We ran DFT (PBEsol) on TiHfCN (Pm) and found that its volume is 11 Å³ per atom.
We ran r2SCAN meta-GGA on ordered GaHf0.5Zr0.5P2F (Imm2, #44) (at 8 GPa) and found that its volume is 16 Å³ per atom.
When CdSn3S4 (R-3m) is calculated with MACE-MPA-0 (machine-learned potential), the volume is 24 Å³ per atom.
When CrNiSe2 (P-3m1) (at 7.5 GPa) is calculated with r2SCAN meta-GGA, the volume is 16 Å³ per atom.
When NaInClI (P4/mmm) is calculated with MACE-MPA-0 (machine-learned potential), the volume is 36 Å³ per atom.
We ran PET-OMat-S (machine-learned potential) on Ga2InBSb4 (Pmm2, #25) and found that its volume is 28 Å³ per atom.
When Sn4PbTe5 (I4/mmm, #139) is calculated with DFT (PBE), the volume is 34 Å³ per atom.
We ran DFT (PBEsol) on SnHfZn2O6 (R3, #146) and found that its volume is 11 Å³ per atom.
When ordered HgS0.5Se0.25Te0.25 (P3m1, #156) (ordered, space group P3m1, 10% unlike pairs) is calculated with PET-OMat-S+D3(BJ) (machine-learned potential), the volume is 29 Å³ per atom.
We ran GFN1-xTB (tight binding) on ordered In0.5Ga0.25Al0.25N (Cm, #8) (uniaxially strained by +1% along [100]) and found that its volume is 15 Å³ per atom.
When zinc-blende Si0.5Ge0.5 is calculated with DFT (PBEsol), the volume is 21 Å³ per atom.
We ran DFT-LDA on ZrPtSi (F-43m) and found that its volume is 18 Å³ per atom. In experiments on ZrPtSi (Pnma), the volume is 16.17 Å³/atom (295 K, diffraction).